Calculated properties

According to r2SCAN, Zr2TaMoC4 [C2/m, #12] has a formation enthalpy of -0.74 eV atom⁻¹.
At the rev-vdW-DF2 level, SnGeSeTe [Pm, #6] shows a formation enthalpy of -0.25 eV atom⁻¹.
At the SevenNet-0 (machine-learned potential) level, antiperovskite Li3OBr [Pm-3m] shows a formation enthalpy of -1.73 eV atom⁻¹.
At the PBEsol level, BaCaZr2O6 [Pmm2, #25] shows a formation enthalpy of -3.31 eV atom⁻¹.
According to PET-OMat-S (machine-learned potential), TaWS4 [P-6m2, #187] (remark: doubtful: it includes the strain energy of another functional's geometry) has a formation enthalpy of -0.90 eV atom⁻¹.
At the PBEsol level, AlTaRuCo5 [Pmm2, #25] shows a formation enthalpy of -0.20 eV atom⁻¹.
At the PBE level, an atomically thin sheet of HfMoSe2Te2 shows a formation enthalpy of -0.61 eV atom⁻¹.
At the LDA level, BiSbTe3 [C2/m, #12] (remark: doubtful: it includes the strain energy of another functional's geometry) shows a formation enthalpy of -0.09 eV atom⁻¹.
At the MACE-MPA-0 (machine-learned potential) level, K3Cl2Br [P-6m2, #187] shows a formation enthalpy of -1.96 eV atom⁻¹.
At the PBE level, KBBF (KBe2BO3F2) shows a formation enthalpy of -2.85 eV atom⁻¹.
According to MACE-MPA-0 (machine-learned potential), Mg2GeTiO6 [P4/mmm] has a formation enthalpy of -2.23 eV atom⁻¹.
At the LAK level, Sn4GeSi3 [Pm] (remark: doubtful: it includes the strain energy of another functional's geometry) shows a formation enthalpy of 0.20 eV atom⁻¹.
At the SevenNet-l3i5 (machine-learned potential) level, zinc-blende GaN [F-43m] shows a formation enthalpy of -0.51 eV atom⁻¹. In the lab, GaN (P63mc) shows a formation enthalpy of -0.67 eV per atom (a quantity whose measured values have been debated).
At the r2SCAN level, WMoO6 [P4/nmm, #129] (P4/nmm ordering, 33% unlike pairs) shows a formation enthalpy of -2.18 eV atom⁻¹.
According to PBE, Ca2ScNbO6 [P4/mmm, #123] has a formation enthalpy of -3.00 eV atom⁻¹.
At the PBEsol level, BSbO4 [I41/amd, #141] shows a formation enthalpy of -1.79 eV atom⁻¹.
According to PBE, Mg6S3Te2Se [P31m, #157] has a formation enthalpy of -1.18 eV atom⁻¹.
At the PBE level, NiAs-type FeTe shows a formation enthalpy of 0.05 eV atom⁻¹.
At the PBEsol level, HfTa2Nb3C6 [Cm, #8] shows a formation enthalpy of -0.73 eV atom⁻¹.
According to rVV10, W3MoSe4Te4 [Pm] has a formation enthalpy of -0.22 eV atom⁻¹.
At the PBEsol level, Li2La2SnSi2 [Cmc21] shows a formation enthalpy of -0.61 eV atom⁻¹.
According to optB88-vdW, Ga5BN4Sb2 [P3m1, #156] has a formation enthalpy of -0.21 eV atom⁻¹.
According to PBEsol, Bi2ScAlO6 [P-6m2, #187] has a formation enthalpy of -2.19 eV atom⁻¹.
According to RPBE, Sc3YGaN5 [R3m, #160] (remark: doubtful: it includes the strain energy of another functional's geometry) has a formation enthalpy of -1.26 eV atom⁻¹.
According to vdW-DF-cx, Y3GaN4 [R-3m, #166] has a formation enthalpy of -1.69 eV atom⁻¹.
At the PBEsol level, TiCrCN [R3m, #160] (remark: not the ground state) shows a formation enthalpy of -0.84 eV atom⁻¹.
At the MACE-MPA-0 (machine-learned potential) level, orthorhombic BaPbO3 shows a formation enthalpy of -1.85 eV atom⁻¹.
According to PBE, HfZrNbN3 [Imm2, #44] has a formation enthalpy of -1.51 eV atom⁻¹.
At the PBE level, KLaO2 [R-3m, #166] shows a formation enthalpy of -2.67 eV atom⁻¹.
At the PET-OMat-S+D3(BJ) (machine-learned potential) level, Sn4GeS5Se5 [P3m1, #156] shows a formation enthalpy of -0.39 eV atom⁻¹.
At the PBEsol level, TaVP2 [Imm2, #44] shows a formation enthalpy of -0.95 eV atom⁻¹.
At the rVV10 level, Sb4SeTe5 [Cm] (remark: doubtful: it includes the strain energy of another functional's geometry) shows a formation enthalpy of -0.06 eV atom⁻¹.